DFT results

At the PBEsol level, ScAlN2 (space group Pmc21) (+0.75% uniaxial strain along [010]) shows a volume of 12 Å³ per atom.
According to TM, CsCl-type FeSi (under an applied pressure of 9 GPa) has a volume of 10 Å³ per atom.
At the optB88-vdW level, Mg2SSe (space group R-3m) (+1% biaxial strain in the (0001) plane) shows a volume of 20 Å³ per atom.
According to r²SCANh, ordered Sn0.6Si0.3Ge0.1 (space group R3m, no. 160) (-1% [11-20] uniaxial strain) has a volume of 29 Å³ per atom.
Experimentally, CO2 (Pa-3) has a volume of 14.82 Å³/atom (150 K, diffraction). At the HSE06+D3(BJ) level, CO2 (space group R-3c, no. 167) shows a volume of 15 Å³ per atom.
Measurements on unstrained Pt (Fm-3m) find a volume of 15.08 Å³/atom (diffraction). According to PBEsol, fcc Pt (+2% [111] uniaxial strain) has a volume of 15 Å³ per atom.
At the SCAN+rVV10 level, ZrSnSe2Te2 (space group P3m1) shows a volume of 29 Å³ per atom.
According to r²SCAN, Sr2AlTaO6 (space group P4/mmm, no. 123) has a volume of 12 Å³ per atom.
At the r²SCAN level, ZrTi2InB (space group P4/mmm, no. 123) shows a volume of 18 Å³ per atom.
According to r²SCAN+SOC, Y2ZrIr3 (space group P-3m1, no. 164) has a volume of 19 Å³ per atom.
At the HSE06 level, Cs2TlVSe4 (space group I-42m, no. 121) (-1.5% [110] uniaxial strain) shows a volume of 37 Å³ per atom.
At the SOGGA level, Zr3Zn2Sn (space group P4/mmm, no. 123) shows a volume of 19 Å³ per atom.
According to HSE06+D3(BJ), IrTeI (space group P3m1, no. 156) (remark: doubtful: it relaxed to a cell whose proportions differ from the given one's by over 8%) has a volume of 25 Å³ per atom.
Measurements on In2O3 (R-3c) find a volume of 12.61 Å³/atom (diffraction). According to PET-MAD-S 1.6+D3(BJ) (machine-learned potential), In2O3 (space group C2/m, no. 12) has a volume of 12 Å³ per atom.
At the r²SCAN level, Ni5Ag (space group Cmmm, no. 65) shows a volume of 12 Å³ per atom.
According to MS-PBEl, W3Te (space group Pm-3n, no. 223) has a volume of 17 Å³ per atom.
In the lab, unstrained AlN (P63mc) shows a volume of 10.43 Å³/atom (diffraction). At the r²SCAN level, AlN (space group Fm-3m, no. 225) (ε_biax = -1% in the (111) plane) shows a volume of 8 Å³ per atom.
Experimentally, CsO4Br (I41/amd) has a volume of 20.42 Å³/atom (diffraction). At the r²SCAN level, CsO4Br (space group I4_1/amd, no. 141) shows a volume of 20 Å³ per atom.
According to Tersoff (force field), Si7C (space group Pmm2, no. 25) (-1.2% [010] uniaxial strain) has a volume of 17 Å³ per atom.
According to SCAN+rVV10, Ba2GeTe2F2 (space group P-4m2, no. 115) has a volume of 29 Å³ per atom.
At the HSE06 level, Ag2Al (space group Fm-3m, no. 225) shows a volume of 19 Å³ per atom.
In the lab, CoPt (P4/mmm) shows a volume of 13.34 Å³/atom (diffraction). At the BEEF-vdW level, fct CoPt shows a volume of 14 Å³ per atom.
At the PBEsol level, ordered NbGa0.5Al1.5 (space group R-3m, no. 166) (under an applied pressure of 9 GPa) shows a volume of 15 Å³ per atom.
According to r²SCAN, NiCuAl (space group Cmcm) (-1.2% biaxial strain in the (010) plane) has a volume of 12 Å³ per atom.
According to LDA, AlNbO4 (space group P2/c, no. 13) (ε_biax = +2% in the (100) plane) has a volume of 10 Å³ per atom.
According to r²SCAN+D3(BJ)-ATM, GaAl3BAs5 (space group R3m) (-0.75% biaxial strain in the (0001) plane) has a volume of 21 Å³ per atom.
At the r²SCAN level, Sc2NbAlC (space group P4/mmm) shows a volume of 17 Å³ per atom.
At the PBEsol level, LuSc2AlN4 (space group R3m, no. 160) shows a volume of 11 Å³ per atom.
Experiment gives unstrained Hf (P63/mmc) a volume of 22.35 Å³/atom (diffraction). At the PET-MAD-S 1.6 (machine-learned potential) level, hcp Hf (ε_biax = +1% in the (10-10) plane) shows a volume of 23 Å³ per atom.
According to PBEsol, Hf2TiCoV4Ge4 (space group Amm2, no. 38) (under an applied pressure of 15 GPa) has a volume of 14 Å³ per atom.
According to PBEsol, Rh5Zn (space group P4/mmm, no. 123) (ε_biax = +1.6% in the (001) plane) has a volume of 14 Å³ per atom.
According to HSE06, Ca3SeTe2 (space group Immm, no. 71) has a volume of 30 Å³ per atom.